trigonal Sc<sub>3</sub>OsCu<sub>2</sub> (P-3m1, #164), (0001) surface plane | DFT-r2SCAN | work function Φ 3.21 eV
trigonal PtAgBi<sub>2</sub> (P-3m1, #164) | r2SCAN+rVV10 | ρ 12.41 g cm⁻³ | decomposition energy ΔE<sub>d</sub> (compound minus competing phases) 67 meV atom⁻¹ | atomisation energy per atom 3.74 eV atom⁻¹ | DOS at E<sub>F</sub> 0.34 per eV per atom
orthorhombic Y<sub>2</sub>S<sub>3</sub> (Pnma, #62) | DFT-r2SCAN | total magnetic moment per atom 0.00 μB/atom
chalcopyrite CdGeAs<sub>2</sub> (I-42d, #122), start: HSE06 | G0W0@HSE06 with spin-orbit coupling | theoretical band gap 0.57 eV [experimental value: band gap = 0.53 eV (chalcopyrite, 298 K)]
monoclinic SnTe<sub>5</sub> (P2/m, #10) | DFT-PBEsol | enthalpy of formation -0.06 eV atom⁻¹
tetragonal NaBi (P4/mmm, #123) | r2SCAN+rVV10 | ρ 6.97 g cm⁻³ | decomposition energy ΔE<sub>d</sub> (compound minus competing phases) -51 meV atom⁻¹ | atomisation energy per atom 2.23 eV atom⁻¹ | DOS at E<sub>F</sub> 0.32 per eV per atom [experimental value: density = 6.65 g/cm³ (X-ray)]
orthorhombic (HPOCl<sub>3</sub>)(AsF<sub>6</sub>) (Pnma, #62) | r2SCAN+rVV10 | enthalpy of formation -1.85 eV atom⁻¹
zinc-blende InP (F-43m, #216), (331) surface plane | r2SCAN+rVV10 (remark: may be polar) | γ<sub>surf</sub> 1.11 J/m^2 [experimental value: InP (F-43m): surface energy = 0.86 J/m² ((110) face, fracture surface energy)]
monoclinic GaAl<sub>3</sub>N<sub>4</sub> (Pm, #6) | DFT-HSE06 | theoretical E<sub>g</sub> (direct) 4.93 eV | bandgap calculated with spin–orbit coupling (SOC) 4.92 eV [experimental value: Al0.75Ga0.25N (alloy, wurtzite, P63mc): band gap = 5.25 eV (film, 300 K, deep-UV photoluminescence); GaAl3N4 (alloy, P63mc): band gap = 5.2 eV (film, doped, 295 K, photoluminescence)]
Ca(H2PO4)2·H2O (P-1) | G0W0@r2SCAN | theoretical smallest direct gap from G0W0 with spin-orbit coupling 9.42 eV | theoretical E<sub>g</sub>,dir − E<sub>g</sub> (G0W0+SOC) 0.04 eV
cubic Ni<sub>2</sub>TaAl (Fm-3m, #225), (111) surface plane, spin polarization neglected | DFT-r2SCAN | work function Φ 4.62 eV
rhombohedral Mg<sub>2</sub>TeSe (R3m, #160) | r2SCAN+rVV10 | ρ 3.58 g cm⁻³ | decomposition energy ΔE<sub>d</sub> (compound minus competing phases) 38 meV atom⁻¹ | atomisation energy per atom 3.42 eV atom⁻¹